{"compound": "Ca3NP", "space_group": "P6_3/mmc", "method": "r2SCAN", "formation enthalpy [eV/atom]": -1.11}
{"compound": "RbHgScF6", "space_group": "P312", "method": "SevenNet-l3i5 (machine-learned potential)", "V/N [Å^3/atom]": 20.2}
{"compound": "ordered Cd0.25Zn0.75S", "space_group": "R3m", "method": "PET-MAD-S 1.6 (machine-learned potential)", "V/N [Å^3/atom]": 20.9}
{"compound": "3R-tantalum disulphide", "space_group": "R3m", "system": "-3% [0001] uniaxial strain, lateral dimensions fixed", "method": "rVV10", "lowest optical phonon frequency at Γ (imaginary shown as negative) [cm^-1]": 219.2}
{"compound": "VSi5C6", "space_group": "P3m1", "method": "PBEsol", "lowest optical phonon frequency at Γ (imaginary shown as negative) [cm^-1]": 102.4}
{"compound": "CaThIBr5", "space_group": "P1", "method": "HSE06+D3(BJ)", "effective mass of electrons [m_0]": 0.84}
{"compound": "Sr3CoO6", "space_group": "C2/m", "method": "PBEsol", "net magnetization [μ_B/atom]": 0.30}
{"compound": "CuSn2", "space_group": "R-3m", "system": "cell parameters taken from AuSn2", "method": "PBEsol", "electron-phonon resistivity at 300 K [μΩ-cm]": 15.0}
{"compound": "WSe3 (tungsten triselenide)", "space_group": "Im-3", "system": "under biaxial strain of -3% in the (001) plane", "method": "MACE-MPA-0 (machine-learned potential)", "E_strain [meV per atom]": 17.75, "average in-plane stress (tensile positive) [GPa]": -4.903}
{"compound": "PdSe2", "space_group": "Pa-3", "system": "at 16 GPa", "method": "SG4", "V/N [Å^3/atom]": 17.1, "experimental value": "PdSe2 (Pbca) at ambient pressure: volume = 21.20 Å³/atom (diffraction)"}
{"compound": "NbO-type tungsten mononitride", "method": "r2SCAN", "bulk modulus B_0 [GPa]": 374, "experimental value": "WN (P-6m2): bulk modulus = 342 GPa (powder, hydrostatic volume compression)"}
{"compound": "BaPd5", "space_group": "P6/mmm", "method": "PBEsol", "density of states within about 0.2 eV of the Fermi energy [states/eV per atom]": 0.937, "arithmetic mean of the Voigt and Reuss shear moduli [GPa]": 49.36, "VRH Young's modulus [GPa]": 130.5, "elastic modulus C11 [GPa]": 165.9, "elastic modulus C12 [GPa]": 86.46, "elastic modulus C13 [GPa]": 96.77}